Computed values

We ran r²SCAN on Ta2IrAl5 (C2/m) and found that its lattice constant a is 9.781 Å, its lattice constant b is 5.612 Å, its lattice constant c is 5.521 Å, its density is 9.083 g/cm³, its mean distance to the nearest neighbour is 2.760 Å and its β of the conventional cell is 123.8 °.

We ran r²SCAN on Al$_5$As$_4$In$_2$Sb$_3$ (R3m) (uniaxial [0001] strain of +1.5%) and found that its lattice constant a is 4.232 Å, its lattice constant c is 74.14 Å, its density is 4.459 g/cm³, its mean distance to the nearest neighbour is 2.554 Å, its shortest distance from Sb to its first shell of neighbours is 2.635 Å and its longest distance from Sb to its first shell of neighbours is 2.836 Å.

We ran r²SCAN on C$_3$Ge$_3$PbTa$_5$ (P3m1) and found that its lattice constant a is 3.256 Å, its lattice constant c is 23.85 Å, its density is 10.36 g/cm³ and its mean distance to the nearest neighbour is 2.282 Å.

We ran r²SCAN on C$_4$Si (R3m) and found that its lattice constant a is 2.769 Å, its lattice constant c is 34.24 Å, its density is 3.336 g/cm³, its mean distance to the nearest neighbour is 1.609 Å, its shortest distance from Si to its first shell of neighbours is 1.761 Å and its longest distance from Si to its first shell of neighbours is 1.892 Å.

We ran r²SCAN on Ba$_2$IrPtIn$_4$ intermetallic (Amm2) (uniaxial [010] strain of +1%) and found that its lattice constant a is 8.055 Å, its lattice constant b is 4.561 Å, its lattice constant c is 11.62 Å, its density is 8.718 g/cm³, its mean distance to the nearest neighbour is 2.888 Å and its shortest distance from Ba to its first shell of neighbours is 3.128 Å.

When GaMgN$_3$Si (Cc) ((001) in-plane biaxial strain of -1%) is calculated with HSE, the lattice constant a is 9.404 Å, the lattice constant b is 5.437 Å, the lattice constant c is 5.010 Å, the density is 4.256 g/cm³, the mean distance to the nearest neighbour is 1.808 Å and the shortest distance from Si to its first shell of neighbours is 1.705 Å.

We ran GGA-PBEsol on Nd$_2$MnIr$_4$As$_3$ (neodymium manganese iridium arsenide) (P-4m2) and found that its lattice constant a is 4.136 Å, its lattice constant c is 10.21 Å, its density is 12.72 g/cm³ and its mean distance to the nearest neighbour is 2.580 Å.

When Nb$_3$MoAs$_6$ (niobium molybdenum arsenide) (Cm) (external pressure of 3 GPa) is calculated with r²SCAN, the lattice constant a is 13.52 Å, the lattice constant b is 3.312 Å, the lattice constant c is 9.836 Å, the density is 7.492 g/cm³, the mean distance to the nearest neighbour is 2.541 Å and the shortest distance from Nb to its first shell of neighbours is 2.547 Å.

We ran HSE on AgZnGaSe3 (Cm) (+1.5% uniaxial strain along [010]) and found that its lattice constant a is 13.60 Å, its lattice constant b is 4.088 Å, its lattice constant c is 5.900 Å, its density is 5.390 g/cm³, its mean distance to the nearest neighbour is 2.454 Å and its shortest distance from Se to its first shell of neighbours is 2.364 Å.

When W$_3$TaB$_4$ (tungsten tantalum boride) (Amm2) ((100) in-plane biaxial strain of +3%) is calculated with r²SCAN, the lattice constant a is 6.079 Å, the lattice constant b is 3.291 Å, the lattice constant c is 8.783 Å, the density is 14.66 g/cm³, the mean distance to the nearest neighbour is 2.095 Å and the shortest distance from W to its first shell of neighbours is 2.342 Å.

When IrCo2Ni8 (C2/m) (-2% uniaxial strain along [010]) is calculated with GGA-PBEsol, the lattice constant a is 12.77 Å, the lattice constant b is 3.423 Å, the lattice constant c is 5.586 Å, the density is 10.98 g/cm³, the mean distance to the nearest neighbour is 2.435 Å and the shortest distance from Ni to its first shell of neighbours is 2.425 Å.

When chromium gallium carbide MAX phase (P6$_3$/mmc) is calculated with r²SCAN, the lattice constant a is 2.854 Å, the lattice constant c is 12.40 Å, the density is 7.049 g/cm³, the mean distance to the nearest neighbour is 2.125 Å, the shortest distance from Cr to its first shell of neighbours is 1.960 Å and the longest distance from Cr to its first shell of neighbours is 1.960 Å. In the lab, it shows a = 2.88, c = 12.61 Å and a density of 6.81 g/cm³ (theoretical density from lattice parameters).

When Mn$_2$RhCoAs$_2$ (manganese rhodium cobalt arsenide) (Pm) is calculated with GGA-PBE, the lattice constant a is 6.258 Å, the lattice constant b is 3.625 Å, the lattice constant c is 11.00 Å and the β of the conventional cell is 90.60 °.

When BaO$_6$SnTiZr (P4mm) ((001) in-plane biaxial strain of -2.25%) is calculated with r²SCAN, the lattice constant a is 3.892 Å, the lattice constant c is 9.235 Å, the density is 5.830 g/cm³, the mean distance to the nearest neighbour is 2.064 Å, the shortest distance from Ti to its first shell of neighbours is 1.769 Å and the longest distance from Ti to its first shell of neighbours is 2.263 Å.

When AgSnGaF$_6$ (silver tin gallium fluoride) (P3) ((0001) in-plane biaxial strain of -0.75%) is calculated with r2SCAN+rVV10, the lattice constant a is 5.519 Å, the lattice constant c is 4.384 Å, the density is 5.891 g/cm³, the mean distance to the nearest neighbour is 2.023 Å, the shortest distance from Sn to its first shell of neighbours is 2.400 Å and the longest distance from Sn to its first shell of neighbours is 2.460 Å.

When CuAg3Mo2Te8 (F222) (+1% biaxial strain in the (010) plane) is calculated with r2SCAN+rVV10, the lattice constant a is 11.97 Å, the lattice constant b is 11.94 Å, the lattice constant c is 12.27 Å, the density is 6.056 g/cm³, the mean distance to the nearest neighbour is 2.610 Å and the shortest distance from Ag to its first shell of neighbours is 2.733 Å.